DFT results

Task: estimate the HISS result for a (001)-oriented film of lead sesquioxide (Pb$_{2}$O$_{3}$) (t ≈ 9 Å, outermost Pb atoms replaced with Si).
Answer: calculated minimum direct energy gap 0.976 eV

Task: estimate the BEEF-vdW result for RaAs$_{2}$O$_{6}$ (space group P-31m, no. 162).
Answer: calculated minimum direct energy gap 3.922 eV

Q: What does HSE06 give for the (010) surface of BiAsS3 (space group Pnma) (5.7 Å film)?
A: The calculated minimum direct energy gap is 1.781 eV.

Task: estimate the r2SCAN result for the (100) surface of Li2BaGeO4 (space group I-42m) (10.8 Å film).
Answer: calculated minimum direct energy gap 3.582 eV

Task: estimate the LDA result for a free-standing 2D crystal of Ga$_{3}$SeS$_{2}$ (space group Cm, no. 8) (layer number N = 1).
Answer: calculated minimum direct energy gap 2.288 eV

Task: estimate the HSE06 result for the (010) surface plane of beryllium zinc sulfide (BeZn$_{2}$S$_{3}$) (space group Imm2, no. 44) (5.5-Å-thick slab).
Answer: calculated minimum direct energy gap 3.788 eV

Q: What does r2SCAN give for a (010)-oriented ordered Cd$_{0.4}$Zn$_{0.6}$Se$_{0.4}$Te$_{0.6}$ surface (space group Cm, no. 8) (8.6-Å-thick slab)?
A: The calculated minimum direct energy gap is 2.025 eV.

Q: What does HSE06+D3 give for ordered PtS$_{1.5}$Se$_{0.5}$ (space group P2/m, no. 10)?
A: The calculated minimum direct energy gap is 1.207 eV.

Q: What does HSE06 give for the (010) surface plane of barium gold arsenide (BaAu$_{4}$As$_{2}$) (space group C2/m, no. 12) (13.2-Å-thick slab)?
A: The calculated minimum direct energy gap is 0.169 eV.

Task: estimate the HSE06 result for a free-standing 2D crystal of cobalt iodide (CoI$_{3}$) (space group C2/m, no. 12) (2L).
Answer: calculated minimum direct energy gap 1.816 eV and hole conductivity effective mass (directional harmonic mean) 0.397 m₀

Task: estimate the HISS result for LiH2N (space group C2/c).
Answer: calculated minimum direct energy gap 4.861 eV and hole conductivity effective mass (directional harmonic mean) 1.283 m₀

Q: What does HSE06 give for gallium iodide (Ga$_{2}$I$_{3}$) (space group P2$_{1}$/c, no. 14)?
A: The calculated minimum direct energy gap is 2.790 eV.

Task: estimate the HSE06 result for the (010) surface of LaSeO3F (space group P-1) (13.4 Å film).
Answer: calculated minimum direct energy gap 5.683 eV

In the lab, La2Se3 (I-43d) shows a band gap of 2.3 eV.
Q: What does HSE06 give for La2Se3 (space group P21/m)?
A: The calculated minimum direct energy gap is 1.431 eV.

Q: What does HSE12 give for ordered AlP$_{0.2}$As$_{0.2}$Sb$_{0.6}$ (space group R3m, no. 160)?
A: The calculated minimum direct energy gap is 1.272 eV.

Task: estimate the r2SCAN result for the (100) surface plane of cesium aluminum telluride (CsAlTe$_{2}$) (space group C2/c, no. 15) (11.1-Å-thick slab).
Answer: calculated minimum direct energy gap 2.210 eV

Task: estimate the HSE12s result for gold cobalt oxide (AuCoO$_{2}$) (space group R-3m, no. 166).
Answer: calculated minimum direct energy gap 2.812 eV

Experiment gives AgCd2GaS4 (Pmn21) a band gap of 2.28 eV (single crystal, 297 K, optical absorption edge).
Q: What does HSE06 give for silver cadmium gallium sulfide (AgCd$_{2}$GaS$_{4}$) (space group I-42m, no. 121)?
A: The calculated minimum direct energy gap is 2.091 eV.

Task: estimate the r²SCAN+D3(BJ) result for the (10-11) surface plane of magnesium zinc nitride (MgZn$_{2}$N$_{2}$) (space group P-3m1, no. 164) (10.2-Å-thick slab).
Answer: calculated minimum direct energy gap 0.613 eV

Task: estimate the HSE12s+SOC result for the (11-20) surface plane of rubidium lithium mercury fluoride (RbLiHgF$_{6}$) (space group P312, no. 149) (10.8-Å-thick slab).
Answer: calculated minimum direct energy gap 0.836 eV

Q: What does HSE06 give for a (100)-oriented ordered CdS$_{0.6}$Te$_{0.4}$ surface (space group Imm2, no. 44) (8.6-Å-thick slab)?
A: The calculated minimum direct energy gap is 2.434 eV.

Q: What does HSE06 give for a (001)-oriented α-gallium dibromide surface (space group Pnna, no. 52) (10.0-Å-thick slab)?
A: The calculated minimum direct energy gap is 4.279 eV.

Task: estimate the HSE06 result for the (001) surface plane of rubidium strontium tin telluride (Rb$_{2}$SrSnTe$_{4}$) (space group I-42m, no. 121) (11.9-Å-thick slab).
Answer: calculated minimum direct energy gap 1.748 eV

Q: What does HSE06 give for the (010) surface of BaI4 (space group P-1) (15.7 Å film)?
A: The calculated minimum direct energy gap is 2.329 eV.

Task: estimate the HSE06+D3 result for a sheet of Hf2Zr2TiSe10 (space group Cm) (2 layers).
Answer: calculated minimum direct energy gap 0.924 eV

Task: estimate the HSEsol result for LiCaBi (space group Pnma).
Answer: calculated minimum direct energy gap 0.974 eV

Q: What does HSE06 give for a (100)-oriented CsK$_{2}$AsO$_{4}$ surface (space group I-42m, no. 121) (6.4-Å-thick slab)?
A: The calculated minimum direct energy gap is 4.335 eV.

Task: estimate the HISS result for a (100)-oriented B$_{2}$NP surface (space group P-4m2, no. 115) (13.0-Å-thick slab).
Answer: calculated minimum direct energy gap 2.160 eV

Q: What does HSE06 give for a (11-20)-oriented ordered Ba$_{0.5}$Ca$_{0.5}$S surface (space group P6$_{3}$/mmc, no. 194) (10.4-Å-thick slab)?
A: The calculated minimum direct energy gap is 2.934 eV.

Task: estimate the HISS result for the (001) surface plane of lead cadmium sulfide (Pb$_{4}$CdS$_{5}$) (space group I4/m, no. 87) (5.9-Å-thick slab).
Answer: calculated minimum direct energy gap 2.767 eV

Q: What does HISS give for Na3Ba3PBi2 (space group P-62m)?
A: The calculated minimum direct energy gap is 1.195 eV and the hole conductivity effective mass (directional harmonic mean) is 0.260 m₀.

Q: What does HISS give for the (11-20) surface plane of uranium bismuth oxide (UBi$_{2}$O$_{6}$) (space group P-3m1, no. 164) (5.8-Å-thick slab)?
A: The calculated minimum direct energy gap is 3.982 eV.